Pd2Sn [P63/mmc] was studied in r²SCAN-L, where its volume equals 17 Å³/atom.

Y3P2Bi [P-3m1] (at 1 GPa) was studied in SevenNet-0 (machine-learned potential), where its volume equals 25 Å³/atom.

Within non-SCC DFTB (tight binding), silica [P21] is found to have a volume of 14 Å³/atom. As measured, SiO2 (P3121) has a volume of 12.58 Å³/atom (diffraction).

Within DFT-PBEsol, Hg6S3Se2Te [R3m] is found to have a volume of 28 Å³/atom.

uranium diarsenide [Pnma] (+3.6% isotropic strain within the (100) plane) was studied in DFT-PBEsol, where its volume equals 21 Å³/atom. Measurements on unstrained UAs2 (P4/nmm) find a volume of 21.15 Å³/atom (diffraction).

Within DFT-PBEsol, La5ZnPb3 [P63/mcm] (-1.6% isotropic strain within the (0001) plane) is found to have a volume of 30 Å³/atom.

silver antimony sulfide [R-3m] was studied in DFT-r2SCAN, where its volume equals 21 Å³/atom. In the lab, AgSbS2 (C2/c) shows a volume of 23.17 Å³/atom (diffraction).

alpha-CF4 [C2/c] (at 0.5 GPa) was studied in HSE06+D3, where its volume equals 13 Å³/atom. Measurements on CF4 (C2/c) at ambient pressure find a volume of 13.28 Å³/atom (diffraction).

Within DFT-PBEsol, Sn4GeSi3 [P3m1] (at 2 GPa) is found to have a volume of 26 Å³/atom.

Within r²SCAN+rVV10, TaNb2WS8 [P-6m2] is found to have a volume of 19 Å³/atom.

Within EAM (force field), TaCu2Al5 [I4/mmm] (at 6 GPa) is found to have a volume of 15 Å³/atom.

Within DFT-HSE06, U2Hf [P6/mmm] is found to have a volume of 20 Å³/atom.

Hg2MgSeTe2 [P3m1] was studied in PET-MAD-S 1.6 (machine-learned potential), where its volume equals 33 Å³/atom.

RbKBa2P2 [P-4m2] was studied in AM05, where its volume equals 37 Å³/atom.

Ge8H26Al2N4 [P-1] was studied in r²SCAN+rVV10, where its volume equals 12 Å³/atom.

Within rSCAN, WZ aluminum arsenide (uniaxial strain ε = +2% along [0001]) is found to have a volume of 23 Å³/atom. When unstrained AlAs (F-43m) is measured, the volume is 22.67 Å³/atom (diffraction).

Pb2CGe [R3m] (+1.5% uniaxial strain along [0001]) was studied in PET-OMat-S (machine-learned potential), where its volume equals 26 Å³/atom.

Within DFT-HSE06, GaAl3SbAs3 [P3m1] (-1.2% biaxial strain in the (0001) plane) is found to have a volume of 24 Å³/atom.

Ru5Sn2Si [I4/mmm] was studied in DFT-r2SCAN (remark: doubtful: it relaxed to a cell whose proportions differ from the given one's by over 8%), where its volume equals 15 Å³/atom.

Within DFT-PBEsol, KMg4PAs2 [P4/mmm] (at 3 GPa) is found to have a volume of 22 Å³/atom.

TiSiGe [Fdd2] (uniaxial strain ε = +3% along [100]) was studied in DFT (LDA), where its volume equals 15 Å³/atom.

Within DFT-PBEsol, W4AlGeC2 [P-6m2] is found to have a volume of 13 Å³/atom.

Within DFT-HSE06, CdIrNiGa [F-43m] is found to have a volume of 15 Å³/atom.

TaMo3Se8 [P-6m2] was studied in rev-vdW-DF2, where its volume equals 21 Å³/atom.